First-principles data

Within r2SCAN, Sc2NO in C2/c, No. 15 is found to have an atomic volume of 11.2 A^3/atom.
PdAuSb2 in P-3m1 was studied in r2SCAN, where its atomic volume equals 22.2 A^3/atom.
Within PET-OMat-S (machine-learned potential), CoPd3Ni3 in Imm2 is found to have an atomic volume of 12.9 A^3/atom.
Within r2SCAN, Y2LuAlN in P4/mmm, No. 123 is found to have an atomic volume of 21.0 A^3/atom.
When K4HgP2 (R-3m) is measured, the volume is 35.78 Å³/atom (diffraction). K4HgP2 in R-3m, No. 166 was studied in PET-OMat-S (machine-learned potential), where its atomic volume equals 36.6 A^3/atom.
When Nb3In (Pm-3n) is measured, the volume is 18.64 Å³/atom (diffraction). Nb3In in Pm-3n was studied in r2SCAN, where its atomic volume equals 18.7 A^3/atom.
Within r2SCAN+D3(BJ), vanadium(IV) sulfide (VS2) in R3m, No. 160 is found to have an atomic volume of 17.4 A^3/atom.
Within PBEsol, Ti4IrCo in P4/mmm, No. 123 is found to have an atomic volume of 14.3 A^3/atom.
Sc2S2Te in Cm was studied in r2SCAN+rVV10, where its atomic volume equals 23.6 A^3/atom.
Ba3SrSn2O8 in Amm2, No. 38 was studied in rigid-ion Morse (force field), where its atomic volume equals 16.0 A^3/atom.
Experimentally, PaO2 (Fm-3m) has a volume of 13.90 Å³/atom (diffraction). Within PBEsol, protactinium(IV) oxide (PaO2) in Fm-3m, No. 225 is found to have an atomic volume of 13.1 A^3/atom.
Pd4Te in Fdd2, No. 43 was studied in PBEsol, where its atomic volume equals 16.0 A^3/atom.
Within r2SCAN, LaRu2GeP in I4mm, No. 107 is found to have an atomic volume of 17.9 A^3/atom.
Ti2Pt6CuAg3 in Cm, No. 8 was studied in PET-OMAD-S (machine-learned potential), where its atomic volume equals 15.0 A^3/atom.
CaY2TiP4 in P2/m, No. 10 was studied in r2SCAN, where its atomic volume equals 21.1 A^3/atom.
Within PET-MAD-S 1.6 (machine-learned potential), AgInTiS3 in Cmcm, No. 63 is found to have an atomic volume of 21.6 A^3/atom.